First-principles data

Task: estimate the DFT (PBE) result for BaMgF2Cl2 [R-3m].
Answer: volume per atom 23.0 Å³ per atom

Task: estimate the DFT (PBEsol) result for ZrTi7Si8 (zirconium titanium silicide) [Pmmm] (under uniaxial strain of -1% in the [100] direction).
Answer: volume per atom 14.5 Å³ per atom

Task: estimate the DFT (r2SCAN) result for Sc2InGaO6 (scandium indium gallium oxide) [R3] (under uniaxial strain of -1.5% in the [1-100] direction).
Answer: volume per atom 11.4 Å³ per atom

Q: What does DFT (PBEsol) give for intermetallic NiCuAl [P3m1] ((10-10) plane strained biaxially by +1.2%)?
A: The volume per atom is 12.2 Å³ per atom.

Q: What does DFT (r2SCAN) give for SnZnSi2O6 [C2/c] ((100) plane strained biaxially by +2.25%)?
A: The volume per atom is 13.7 Å³ per atom.

Task: estimate the SevenNet-l3i5 (machine-learned potential) result for MgCu2O3 (magnesium copper oxide) [P3m1] (pressure: 16 GPa).
Answer: volume per atom 10.6 Å³ per atom
Experiment gives MgCu2O3 (Pmmn) at ambient pressure a volume of 9.94 Å³/atom (diffraction).

Task: estimate the DFT (PBEsol) result for Gd2CuS4 (gadolinium copper sulfide) [I4/mmm].
Answer: volume per atom 19.7 Å³ per atom

Task: estimate the DFT (PBEsol) result for BaMnSb2 (barium manganese antimonide) [I4/mmm] ((001) plane strained biaxially by +1%).
Answer: volume per atom 29.0 Å³ per atom
As measured, unstrained BaMnSb2 (I4/mmm) has a volume of 31.22 Å³/atom (diffraction).

Task: estimate the MACE-MPA-0 (machine-learned potential) result for FeCoB2 (iron cobalt boride) [Pmn21] ((010) plane strained biaxially by +1.5%).
Answer: volume per atom 7.9 Å³ per atom

Q: What does DFT (PBE) give for TaWC2 (tantalum tungsten carbide) [P-6m2]?
A: The volume per atom is 12.7 Å³ per atom.

Q: What does CHGNet 0.3.0 (machine-learned potential) give for Li2CuF4 (lithium copper fluoride) [P21/c]?
A: The volume per atom is 10.2 Å³ per atom.

Q: What does PET-OMat-S (machine-learned potential) give for Mn3AlC (manganese aluminum carbide) [Pm-3m]?
A: The volume per atom is 11.0 Å³ per atom.